Experimentally, unstrained ZnS (F-43m) has a volume of 19.09 Å³/atom (diffraction). r²SCAN gives cubic zinc monosulfide (-1% uniaxial strain along [001]) a volume of 19.5 A^3/atom.